DFT results

Task: estimate the RPBE result for Fe$_{Co}$ in Heusler MnCo$_2$Si (12.5% Fe-doped).
Answer: DOS within ~0.4 eV of E$_F$ 0.406 states/eV per atom, spin polarisation in the vicinity of the Fermi level 76.40 %, cell spin magnetic moment 19 μ_B and maximum local spin moment 2.768 μ_B

Q: What does DFT-PBEsol give for monoclinic ordered Hf$_{0.5}$Ti$_{0.5}$Si$_3$O$_8$ (C2, #5) (remark: doubtful)?
A: The mean atomic volume is 17.6 A^3/atom.

Q: What does WC give for a (10$\bar{1}$0) slab of Sc$_2$Pb (~9 Å thick)?
A: The theoretical energy gap is 0.00 eV.

Q: What does MACE-MPA-0 (machine-learned potential) give for a neutral N vacancy (site 2 of 2) in beta-Ge3N4 (P63/m) (28-atom cell, N-rich)?
A: The formation energy E$_f$ is 1.94 eV.

Task: estimate the HSE06@PBE result for the (110) surface of 3C-SiC (F-43m) (10.8 Å film, hydrogen-capped).
Answer: ionization potential 5.67 eV

Q: What does DFT-PBEsol give for C$_{N}$ (site 1 of 2) in β-Si$_3$N$_4$ (substituted fraction x = 1/24)?
A: The cell parameter a is 7.668 Å, the unit cell dimension c is 2.905 Å, the average nearest-neighbor distance at the 3-coordinate dopant site is 1.809 Å and the relative change in volume per atom is 0.949 %.

Task: estimate the DFT (r2SCAN) result for a neutral Ge-on-Si antisite (4-fold site) in Si5C4Ge (I-4) (40-atom cell, from the pure elements).
Answer: formation energy E$_f$ 1.10 eV

Task: estimate the DFT-PBEsol result for the (10$\bar{1}$0) face of rhombohedral ordered Mg$_{0.5}$Zn$_{0.5}$O (R$\bar{3}$m, #166) (film thickness 5.2 Å).
Answer: average nearest-neighbor distance 1.914 Å, slab thickness d between the centres of the outermost atoms 6.165 Å and minimum nearest-neighbour distance 1.753 Å

Q: What does DFT-PBEsol give for the (11-20) surface of LaCuO3 (R-3c) (5.5 Å film)?
A: The electron work function is 6.18 eV.

Task: estimate the DFT-PBEsol result for a neutral Ag vacancy (site 3 of 3) in CuAg7O4 (R-3m) (24-atom cell, from the pure elements).
Answer: formation energy E$_f$ 0.55 eV

Task: estimate the DFT-PBE result for hexagonal ordered Hf$_{1.5}$Ti$_{0.5}$MoN$_3$ (P$\bar{6}$2m, #189).
Answer: DOS within ~0.4 eV of E$_F$ 0.392 states/eV per atom

Task: estimate the DFT-PBEsol result for the (001) surface of PtPdSe2S2 (P21/c) (5.6 Å film).
Answer: average nearest-neighbor distance 2.284 Å, slab thickness d between the centres of the outermost atoms 4.022 Å and minimum nearest-neighbour distance 2.137 Å

Task: estimate the DFT-PBE result for the (110) surface of SnPtSe4 (Imma) (5.4 Å film).
Answer: electron affinity χ 5.14 eV

Task: estimate the r²SCAN+rVV10 result for orthorhombic ordered Ta$_{0.25}$Nb$_{0.75}$N (Fmm2, #42).
Answer: DOS within ~0.4 eV of E$_F$ 0.084 states/eV per atom

Task: estimate the DFT-PBE result for the (11-20) surface of AuInTe2 (R3m) (9.3 Å film).
Answer: ionization potential 5.04 eV

Task: estimate the PBEsol+D3 result for a sheet of InGaSe2 (P3m1) (1 layer).
Answer: theoretical minimum vertical band gap 1.590 eV

Task: estimate the DFT (r2SCAN) result for the (010) face of orthorhombic PdNiGe$_2$ (Pmc2$_1$, #26) (film thickness 6.0 Å).
Answer: DOS within ~0.2 eV of E$_F$ 0.573 states/eV per atom

Q: What does r²SCAN+D3(BJ)-ATM give for triclinic InGa$_3$AlBP$_6$ (P1, #1) (remark: doubtful: it includes the strain energy of another functional's geometry)?
A: The enthalpy of formation is -0.43 eV per atom.

Q: What does MEAM (force field) give for the (10$\bar{1}$0) face of hexagonal FePd (P6$_3$/mmc, #194) (film thickness 9.3 Å)?
A: The surface formation energy is 1.83 J m⁻².

Task: estimate the PBE+D3(BJ) result for cubic Cs$_2$AgBiI$_6$ (Fm$\bar{3}$m, #225).
Answer: mean atomic volume 44.5 A^3/atom

Task: estimate the DFT-PBEsol result for trigonal ordered Na$_{0.5}$Li$_{0.5}$BaPdH$_3$ (P$\bar{3}$m1, #164) (remark: doubtful: it includes the strain energy of another functional's geometry).
Answer: mixing energy relative to NaBaPdH$_3$ and LiBaPdH$_3$ in the P63/mmc structure -0.105 meV/atom

Q: What does DFT-PBEsol give for the (001) face of tetragonal CoAl$_4$ (I4/m, #87) (film thickness 3.8 Å)?
A: The surface formation energy is 1.15 J m⁻².

Q: What does DFT-PBEsol give for the (11$\bar{2}$0) face of hexagonal NiFe (P$\bar{6}$m2, #187) (film thickness 4.9 Å) (remark: doubtful)?
A: The spin polarisation in the vicinity of the Fermi level is -75.15 %.

Task: estimate the PET-MAD-S 1.6 (machine-learned potential) result for B1 HfN.
Answer: mean atomic volume 11.6 A^3/atom
Measurements on it find a volume of 11.53 Å³/atom (diffraction).

Q: What does DFT-PBE give for neutral v$_{Ge}$ (site 1 of 2) in orthorhombic ordered Ge$_{0.3}$Si$_{0.7}$ (Imm2, #44) (calculated in a cell of 30 atoms)?
A: The theoretical highest occupied to lowest unoccupied eigenvalue gap is 0.000 eV.

Q: What does DFT-PBEsol give for O$_{N}$ in tetragonal NaLiAsPN$_4$ (I$\bar{4}$, #82) (substituted fraction x = 1/16)?
A: The cell spin magnetic moment is 1 μ_B and the maximum local spin moment is 0.110 μ_B.

Task: estimate the DFT-PBE result for monoclinic InB$_2$N$_3$ (Cm, #8).
Answer: mean bond length at the In site for 3-fold coordination 2.150 Å

Task: estimate the DFT (LDA) result for monoclinic Sn$_2$Ge$_3$CSi$_4$ (Cm, #8).
Answer: mean atomic volume 20.8 A^3/atom

Q: What does DFT-PBEsol give for the (11$\bar{2}$0) face of nickeline (NiAs) (P6$_3$/mmc, #194) (film thickness 7.3 Å)?
A: The DOS within ~0.4 eV of E$_F$ is 0.636 states/eV per atom.

Q: What does DFT-PBE give for the (10$\bar{1}$0) face of trigonal TaMoN$_2$ (P$\bar{3}$m1, #164) (film thickness 10.0 Å)?
A: The electron work function is 4.20 eV.

Q: What does DFT-PBE give for the (100) face of tetragonal Cu$_2$CdTiS$_4$ (I$\bar{4}$2m, #121) (film thickness 8.2 Å)?
A: The electron affinity χ is 5.51 eV.

Q: What does DFT (r2SCAN) give for V substituting for Ti (site 1 of 2) in BaSrTi2O6 (R3m) (1 in 8) (remark: doubtful)?
A: The energy of substitution is 2.30 eV.